First-principles data

[GGA-PBEsol] strontium calcium zinc arsenide (SrCaZnAs₂) (Cmc2₁), Sb_{As} defect (6-fold site), sublattice concentration 1/12: ΔE_sub = 0.5 eV
[GGA-PBEsol] Zr₄CoPd intermetallic (P4/mcc), neutral Zr_{Pd} defect, pure-element reservoirs, 24-atom supercell: formation energy = 2.5 eV
[PBEsol+SOC] Co5Pd (P-3m1): DOS within ~0.4 eV of E_F = 0.979 states/eV per atom, largest single-site spin moment (m_max) = 1.771 μB, magnitude of the largest atomic orbital magnetic moment = 0.086 μB
[r²SCAN] SrO₆Cl₂ (Fdd2), Br_{Cl} defect, sublattice concentration 1/8: calculated largest eigenvalue gap in the neighborhood of the Fermi level = 5.072 eV, calculated occupied-unoccupied gap = 5.072 eV
[GGA-PBEsol] hexagonal YH₃O₃, (0001) facet, 7.0-Å-thick slab: E_vac − E_VBM = 5.6 eV
[r²SCAN] lanthanum vanadium oxide (LaVO₃) (Pnma) (remark: not the ground state): DOS within ~0.4 eV of E_F = 0.353 states/eV per atom, spin polarization P close to the Fermi level = 99.94 %, largest single-site spin moment (m_max) = 1.790 μB; vs expt.: ordered moment = 1.3 μB (for V, roughly, by neutron scattering)
[vdW-DF2] niobium tungsten telluride (NbWTe₄) (Cm), 2D sheet, 2L: DOS within ~0.2 eV of E_F = 0.580 states/eV per atom
[BEEF-vdW] Co₅Cu₂ intermetallic (Immm), (100) facet, 6.2-Å-thick slab: magnetic moment per atom = 1.3 μ_B/atom
[HSE03] OsSbTe (P21/c), (100) surface, 12.1 Å film: calculated E_g^dir = 0.521 eV
[PBEsol+D3(BJ)] Ga₄TeSe₂S (Pm) (remark: doubtful: it includes the strain energy of another functional's geometry): ΔE_f = -0.5 eV atom⁻¹
[HISS+SOC] cesium tin mercury telluride (Cs₂SnHg₂Te₄) (C2/m), (010) facet, 9.4-Å-thick slab: calculated E_g^dir = 1.406 eV
[r²SCAN] palladium selenide (PdSe) (P4₂/mmc), As_{Se} defect, x_As = 12.5%: cell length a = 3.726 Å, length of lattice vector c = 6.354 Å, average bond length at the dopant site (4 nearest neighbors) = 2.411 Å, volumetric strain based on volume per atom = 0.804 %